LDA run on Ir (iridium) finished: θ_D from the mean sound velocity = 455.7 K [measured: Debye temperature 420 K (calorimetric, fit of specific heat)]
MACE-MPA-0 (machine-learned potential) run on CuIr (P4/mmm, no. 123) finished: Voigt–Reuss–Hill shear modulus = 65.58 GPa, E_Hill = 178.8 GPa, elastic constant C11 = 356.0 GPa, elastic constant C12 = 175.5 GPa, elastic constant C13 = 186.0 GPa, elastic constant C33 = 219.1 GPa